Calculated properties

r2SCAN predicts that Ti2NiAl3 (P63/mmc) (remark: doubtful) has a volume per atom of 14.8 A^3/atom.
r2SCAN gives a (110) slab of Mo₄Ta₅ (I4/mmm) (20.4 Å film) a density of states N(E) averaged over approximately EF ± 0.2 eV of 0.717 states/eV per atom.
In the lab, bulk GaAs0.4P0.6 (alloy, F-43m) shows a band gap of 2.1 eV (300 K). HSE06@PBE gives a (100) slab of As₂Ga₅P₃ (C2) (17.5 Å film) a computed band gap of 1.67 eV.
LDA gives a neutral Po vacancy in a sheet of RhPoBr (36-atom cell) (remark: doubtful) a CBM depth below vacuum of 4.27 eV.
r2SCAN gives a (100) slab of LaSeSn (I4/mmm) (6.3 Å film) a density of states N(E) averaged over approximately EF ± 0.2 eV of 0.534 states/eV per atom.
r2SCAN predicts that a (100) slab of Pd₇Pt₃ (C2/m) (13.7 Å film) has an E_surf of 1.97 J/m².
HSE06 gives the (100) surface of La3B4 (Immm) (7.9 Å film) a density of states N(E) averaged over approximately EF ± 0.2 eV of 0.444 states/eV per atom.
vdW-DF-cx predicts that a (110) slab of CdS₂Zn (I4̄2d) (7.9 Å film) has a CBM depth below vacuum of 3.73 eV.
optPBE-vdW predicts that V2NbTa2C5 (I4/mmm) has a density of states N(E) averaged over approximately EF ± 0.2 eV of 0.486 states/eV per atom.
GAM gives a film, in (112̄0) orientation, of NiPd (about 8 Å thick, with Pt for the outermost Pd) a total magnetic moment per atom of 0.58 μ_B/atom.
HSE06 gives a (100) slab of SbSr₂ (I4/mmm) (7.4 Å film) a computed band gap of 0.00 eV.
When InSb (zincblende, F-43m) is measured, the electron affinity is 4.59 eV (298 K). GAM gives a (101) slab of InSb (P4₂/mnm) (12.0 Å film) a CBM depth below vacuum of 3.88 eV.